First-principles data

formula, space group, system, functional, computed band gap [eV], experiment
chalcopyrite SnZnP2, -, "under uniaxial strain of +3% in the [001] direction, other dimensions fixed", GGA-PBEsol, 0.60, unstrained SnZnP2 (I-42d): band gap 1.62 eV
NiScP, F-43m, -, mBJ, 0.63, -
AlSbO4, P3121, -, HSE06@PBE, 4.51, -
AlGaO3, R3c, -0.75% biaxial strain parallel to (0001), GGA-PBEsol, 3.99, "AlGaO3 (alloy, R-3c): band gap 6.45 eV (film, XPS energy-loss onset)"
Pt2Ge, P63/mmc, -, r2SCAN+rVV10, 0.00, -
PdCaCl6, R-3, -, HSE, 2.32, -
Hf3WO8, Cmmm, -, RPBE, 0.00, -
Sn4ZrS8Se2, P3m1, -, WC, 0.51, -